r²SCAN run on cubic TiRuRhMg in F-43m, #216 finished: mean atomic volume = 14.5 Å3/atom
LDA run on cubic MgTiNi2 in Fm-3m, #225 finished: mean atomic volume = 12.7 Å3/atom
PET-MAD-S 1.6 (machine-learned potential) run on Au, -3% axial strain in the [001] direction finished: mean atomic volume = 17.8 Å3/atom; vs lab value: unstrained Au (Fm-3m): volume 16.96 Å³/atom (diffraction)
PBEsol run on RbTlO in R3m finished: mean atomic volume = 23.7 Å3/atom
HSE06 run on SrGaSi in P-6m2 finished: mean atomic volume = 24.0 Å3/atom
PBEsol run on orthorhombic AuCuGaAl in Cmme, #67 finished: mean atomic volume = 15.5 Å3/atom
PET-MAD-S 1.6+D3(BJ) (machine-learned potential) run on cubic RbTaF6 in Fm-3m, #225 finished: mean atomic volume = 25.8 Å3/atom
PBEsol run on triclinic Sr4PtAu in P-1, #2 finished: mean atomic volume = 39.0 Å3/atom
HSE06+D3(BJ) run on C4F12P2 in P-1 finished: mean atomic volume = 14.4 Å3/atom
PET-OMAD-S (machine-learned potential) run on tetragonal Si3GeSn2 in I-4m2, #119 finished: mean atomic volume = 24.9 Å3/atom
PET-OMAD-S (machine-learned potential) run on tetragonal CaIrSn in P4/nmm, #129 finished: mean atomic volume = 22.4 Å3/atom
SevenNet-l3i5 (machine-learned potential) run on AgSnGaF6 in P3, +3% biaxial strain in the (0001) plane finished: mean atomic volume = 16.0 Å3/atom
PBEsol run on AgSb3 in P4/mmm finished: mean atomic volume = 24.1 Å3/atom
PET-OMat-S (machine-learned potential) run on cubic Ni4Al3Ge in Im-3m, #229 finished: mean atomic volume = 12.1 Å3/atom
LDA run on monoclinic CaGe3S4 in Pm, #6, (010)-plane biaxial strain: +2.4% (remark: doubtful: the cells may differ in a second way, such as a distortion that only some of them made, so their differences needn't come from the stated change) finished: mean atomic volume = 20.2 Å3/atom
HSE06 run on hexagonal AgCu2Sn2 in P-6m2, #187 finished: mean atomic volume = 19.8 Å3/atom
r2SCAN+D4 run on tetragonal Cs2SeI4 in I4/mmm, #139, (001)-plane biaxial strain: -1.5% finished: mean atomic volume = 50.4 Å3/atom
r2SCAN+D3(BJ)-ATM run on Ti2Pt2GeSn in R3m finished: mean atomic volume = 18.5 Å3/atom
LDA run on rock-salt MgSe in Fm-3m finished: mean atomic volume = 19.6 Å3/atom
HSE06 run on rhombohedral Ba4N2FBr in R-3m, #166 finished: mean atomic volume = 26.0 Å3/atom
vdW-DF-cx run on hcp Ba finished: mean atomic volume = 50.0 Å3/atom; vs lab value: Ba (Im-3m): volume 63.44 Å³/atom (300 K, diffraction)
HSE06+D3 run on rhombohedral YOCl finished: mean atomic volume = 19.5 Å3/atom; vs lab value: YOCl (P4/nmm): volume 16.75 Å³/atom (diffraction)
PET-OMat-S (machine-learned potential) run on rhombohedral Ge5S4Te in R-3m, #166 finished: mean atomic volume = 21.4 Å3/atom
HSEsol+SOC run on orthorhombic Pt2AgZn in Pmmm, #47 finished: mean atomic volume = 14.8 Å3/atom